Within r²SCAN, Sr$_{2}$MnZnO$_{2}$S$_{2}$ (Cm, #8) is found to have a calculated energy band gap of 2.16 eV.
Within GGA-PBEsol, HfTi$_{2}$Au$_{2}$NiAl$_{3}$ (Amm2, #38) is found to have a lowest optical phonon frequency at Γ (imaginary shown as negative) of 81.48 cm^-1.
Hf$_{3}$VP$_{4}$ (P3m1, #156) (on the lattice of Hf3TiP4) was studied in r²SCAN, where its average nearest-neighbour interatomic distance equals 2.547 Å and its average of the 6 shortest interatomic distances from the V site equals 2.496 Å.
KAgO (P4/nmm) was studied in r²SCAN, where its m$_{e}$* equals 0.28 m₀.
When CuO (C2/c) is measured, the volume is 10.13 Å³/atom (diffraction). CuO (I4$_{1}$/a, #88) was studied in GGA-PBEsol, where its volume per atom equals 10.0 Å3/atom.
Li$_{5}$Cu$_{3}$ (P4/mmm, #123) was studied in PET-OMAD-S (machine-learned potential), where its C$_{44}$ equals 17.25 GPa, its VRH Poisson's ratio equals 0.327, its speed of sound (longitudinal, polycrystalline) equals 3.962 km/s, its v$_{t}$ (polycrystal) equals 2.010 km/s and its Debye temperature derived from elastic moduli equals 280.2 K.
Within GGA-PBEsol, Nb$_{6}$CN$_{5}$ (P$\bar{3}$1m, #162) (remark: without LO-TO splitting) is found to have a highest Γ-point phonon frequency of 720 cm^-1.
Cd2AlPO2 (Cmc21) was studied in r²SCAN (remark: doubtful), where its hole eff. mass (directional harmonic avg.) equals 0.981 m₀.
LaLuCu$_{2}$O$_{2}$Se$_{2}$ (P4mm, #99) was studied in MACE-MPA-0 (machine-learned potential) (remark: without LO-TO splitting), where its highest Γ-point phonon frequency equals 439 cm^-1.
Within EAM (force field), CoNi$_{4}$Al$_{5}$ (P4/mmm, #123) is found to have a G$_{Hill}$ of 25.32 GPa, a modulus of elasticity (Hill average) of 70.43 GPa, a C$_{11}$ of 112.7 GPa, a C$_{12}$ of 104.9 GPa, a C$_{13}$ of 104.7 GPa and a C$_{33}$ of 112.6 GPa.
ordered Zn$_{0.5}$Cd$_{0.5}$I$_{2}$ (P222$_{1}$, #17) was studied in r²SCAN, where its hole eff. mass (directional harmonic avg.) equals 0.802 m₀.
Mg$_{2}$Ta$_{2}$O$_{7}$ (C2/m, #12) was studied in r²SCAN, where its density equals 5.832 g/cc, its average nearest-neighbour interatomic distance equals 1.891 Å, its unit cell dimension a equals 6.541 Å, its unit-cell edge length b equals 8.766 Å, its c-axis length equals 5.293 Å and its ∠(a, c) of the conventional cell equals 101.3 degrees.
Experiment gives InSe (phase not stated) a formation enthalpy of -28 kcal/mol (298 K). Within r2SCAN+rVV10, ε-InSe (remark: doubtful: it includes the strain energy of another functional's geometry) is found to have a ΔH$_{f}$ of -0.65 eV/atom.
Ti$_{2}$SnO$_{6}$ (P$\bar{3}$1m, #162) was studied in HSE, where its volume per atom equals 10.7 Å3/atom.
Within PET-OMAD-S (machine-learned potential), GaSc$_{2}$Al$_{3}$N$_{6}$ (P3m1, #156) is found to have a G$_{Hill}$ of 160.0 GPa, a modulus of elasticity (Hill average) of 387.9 GPa, a C$_{11}$ of 471.9 GPa, a C$_{12}$ of 119.6 GPa, a C$_{13}$ of 77.08 GPa and a C$_{33}$ of 530.5 GPa.
In experiments on unstrained AlSb (F-43m), the highest zone-centre phonon is 319 cm⁻¹ (infrared reststrahlen reflectivity). Within PBEsol+D3(BJ), B3 AlSb (+1% uniaxial strain along [110]) (remark: without LO-TO splitting) is found to have a highest Γ-point phonon frequency of 329 cm^-1.
Experiment gives unstrained CaWO4 (scheelite, I41/a) a highest zone-centre phonon of 912 cm⁻¹ (single crystal, Raman, Ag mode). CaWO$_{4}$ (I4$_{1}$/a, #88) (+1.5% biaxial strain in the (001) plane, other dimensions held) was studied in r²SCAN (remark: without LO-TO splitting), where its highest Γ-point phonon frequency equals 918 cm^-1.
NiPd (R$\bar{3}$m, #166) (on the lattice of NiCu) was studied in r²SCAN, where its magnetization M equals 0.51 μB per atom.
Within DFT-LDA, Sc$_{2}$SnSe$_{4}$ (Fd$\bar{3}$m, #227) (on the lattice of Sc2GeSe4) (remark: doubtful: the gap is so narrow that the bands may be crossed or inverted) is found to have a calculated min. direct gap of 0.524 eV.
Experiment gives YVO4 (I41/amd) a volume of 13.28 Å³/atom (diffraction). YVO$_{4}$ (I4$_{1}$/amd, #141) was studied in SOGGA11-X, where its volume per atom equals 13.3 Å3/atom.
Within GGA-PBEsol, La$_{4}$Pd$_{2}$Zn$_{2}$BC (I4/mmm, #139) is found to have a lowest optical phonon frequency at Γ (imaginary shown as negative) of -27.14 cm^-1.
Within HSE, V$_{4}$Co$_{4}$SiGe$_{3}$ (P$\bar{4}$3m, #215) (remark: without LO-TO splitting) is found to have a highest Γ-point phonon frequency of 395 cm^-1.
Within HSE, RaNiBr$_{6}$ (R$\bar{3}$m, #166) is found to have a ΔH$_{f}$ of -1.06 eV/atom.
Within GGA-PBEsol, CeTaSbO (P4/nmm) (remark: without LO-TO splitting) is found to have a highest Γ-point phonon frequency of 407 cm^-1.
Sc$_{2}$ZrGaC (P4/mmm, #123) was studied in HISS, where its calculated energy band gap equals 0.00 eV.
Sc$_{2}$CH$_{2}$ (P$\bar{3}$m1, #164) was studied in r²SCAN (remark: without LO-TO splitting), where its highest Γ-point phonon frequency equals 1171 cm^-1.
ScTiZn4Al2 (P4/mmm) was studied in PET-OMat-S (machine-learned potential), where its lowest optical phonon frequency at Γ (imaginary shown as negative) equals -61.56 cm^-1.
Within GAM, BaOsAsO$_{6}$ (P312, #149) (remark: not the ground state) is found to have a lowest optical phonon frequency at Γ (imaginary shown as negative) of 87.00 cm^-1.
Within r2SCAN+D3(BJ), Hf$_{2}$Se$_{4}$I$_{3}$Br (P1, #1) is found to have a volume per atom of 31.2 Å3/atom.
Within mBEEF, TaNiTi$_{2}$ (P4/mmm, #123) is found to have a near-Fermi-level density of states (DOS, window half-width ≈ 0.2 eV) of 0.791 states/eV per atom and an average Fermi velocity of 2.573 10⁵ m/s.
BeZn5S4Te2 (Cm) was studied in PBEsol+D3(BJ), where its m$_{e}$* equals 0.16 m₀.
Nb$_{2}$MoZn (P4/mmm, #123) (-1.5% uniaxial strain along [110]) was studied in BEEF-vdW, where its volume per atom equals 16.6 Å3/atom.